Sc8AsPBi6 in #71, +1% equibiaxial strain in (100) | BEEF-vdW | volume per atom 26.1 Å^3/atom
Ta4SnC2As in #187 | PBEsol | volume per atom 14.7 Å^3/atom
NiSeTe in #198, under 7.5 GPa | PBEsol | volume per atom 17.5 Å^3/atom
NaTiS2 in P-3m1, at 10 GPa | PBEsol | volume per atom 15.7 Å^3/atom; vs expt.: NaTiS2 (R-3m) at ambient pressure: volume = 17.87 Å³/atom (diffraction)
NbW5Mo2 in #123 | PET-OMat-S (machine-learned potential) | volume per atom 16.3 Å^3/atom
Hf3ZrO8 in #166, under 15 GPa | r2SCAN | volume per atom 10.2 Å^3/atom
Sr2PtAuAl12 in #139 | mBEEF | volume per atom 20.0 Å^3/atom
BaCa2NP in #123, under 3 GPa | LDA | volume per atom 22.2 Å^3/atom